We ran r2SCAN meta-GGA on monoclinic Tm$_{2}$(CN$_{2}$)$_{3}$ (C2/m, monoclinic) and found that its formation enthalpy is -0.96 eV atom⁻¹.

In the lab, CaAl2O4 (P21/c) shows a volume of 12.76 Å³/atom (diffraction). When hexagonal CaAl$_{2}$O$_{4}$ is calculated with r2SCAN meta-GGA, the average volume per atom is 12.8 Å3/atom.

We ran r2SCAN+rVV10 on half-Heusler TiPtSn and found that its calculated electronic band gap is 0.99 eV.

We ran G0W0 from r2SCAN on alpha-Sr3(PO4)2 (R-3m) and found that its calculated E$_{g}$^G₀W₀ is 8.78 eV.